* (11-20)-oriented rhombohedral Al4C3 surface (R-3m), d_slab = 8.4 Å: PBE+D3(BJ) (remark: doubtful: it includes the strain energy of another functional's geometry) surface formation energy 2.35 J m⁻²
* elpasolite K2NaAlF6, Mg atom occupying a Na lattice site, site fraction 1/4: r2SCAN calculated max. energy gap near E_F 7.820 eV, calculated energy gap between occupied and unoccupied states 0.000 eV
* (001)-oriented K2NiF4-type Ba2PbO4 surface, d_slab = 13.3 Å: PBEsol average nearest-neighbor distance 2.300 angstrom, film thickness (nucleus to nucleus) 10.87 angstrom, shortest interatomic distance 2.120 angstrom
* Pt2SSe2Te, freestanding sheet: LDA (remark: doubtful) electron affinity χ 5.20 eV
* Mg2PtAg (P4/mmm), (110) surface, 6.6 Å film: PBEsol workfunction 4.10 eV
* (100)-oriented CaBe2Ge2-type LaNi2As2 surface, d_slab = 8.4 Å: MACE-MPA-0 (machine-learned potential) surface formation energy 0.92 J m⁻²
* (11-20)-oriented HgZnS2 surface (P3m1), d_slab = 5.9 Å: PBE ionization energy 5.92 eV
* (010)-oriented TaNb2CN2 surface (Immm), d_slab = 6.6 Å: r2SCAN+rVV10 workfunction 3.29 eV
* CSi3 (Pm), neutral Si vacancy (site 2 of 9), in the carbon-rich limit, using a cell of 24 atoms: r2SCAN+rVV10 (remark: doubtful: it includes the strain energy of another functional's geometry) defect formation energy 0.76 eV
* (010)-oriented Ta2O5 surface (Pmmn), d_slab = 6.6 Å: r2SCAN electron affinity χ 3.49 eV [experimental value: Ta2O5 (phase not stated): electron affinity 3.3 eV]
* GeSiCSn (P-4m2), neutral Si vacancy, 32-atom cell: revPBE (remark: doubtful) N(E) within ~0.4 eV of E_F 0.197 states/eV per atom
* rutile VO2 (P42/mnm), (100) surface, 11.4 Å film: PBEsol (remark: doubtful) average nearest-neighbor distance 1.834 angstrom, film thickness (nucleus to nucleus) 11.09 angstrom, shortest interatomic distance 1.738 angstrom
* TiMoSi2 (Pmn21): rSCAN N(E) within ~0.4 eV of E_F 0.533 states/eV per atom
* BiSb3Se2Te4 (Pm): SevenNet-l3i5+D3(BJ) (machine-learned potential) G_H 16.03 GPa, Hill Young's modulus E_H 42.80 GPa
* Sc4AlInN6 (C2/m): PBEsol orientationally averaged effective hole mass (harmonic average) 0.493 m0, G_H 142.4 GPa, Hill Young's modulus E_H 348.7 GPa, highest Gamma-point phonon wavenumber of the calculated cell 639.9 cm^-1, excess enthalpy over a mechanical mixture of Immm Sc2AlN3 and Immm Sc2InN3 7.761 meV atom⁻¹, ν_VRH 0.224
* jadeite (NaAlSi2O6) (C2/c): r2SCAN (remark: doubtful: it includes the strain energy of another functional's geometry) formation energy per atom -3.04 eV/atom [experimental value: formation enthalpy -3030 kJ/mol (powder, 298.15 K, evaluated HF and molten-salt solution calorimetry)]